Compound & Space group & System & observed & Functional & Volume [Å³ per atom] \\
\hline
Ge₂N₂O & No. 44 & +1.6% equibiaxial strain in (001) & unstrained Ge2N2O (Cmc21): volume = 13.68 Å³/atom (diffraction) & LDA & 13.9 \\